Computed values

antifluorite Na₂S(110), 9.3 Å film by revPBE+D3 => computed band-gap energy 2.39 eV
ZrCeO₂S₂ [R3m, no. 160] by HSE06 => computed band-gap energy 2.18 eV
rock-salt CsF [Fm-3m], (110) surface, 12.8 Å film by HSE06 => computed band-gap energy 5.69 eV; vs observed: bulk CsF (Fm-3m): band gap = 9.9 eV
PtAg₃(111) [Pm3̄m, no. 221], 9.3 Å film by GGA-PBE => computed band-gap energy 0.00 eV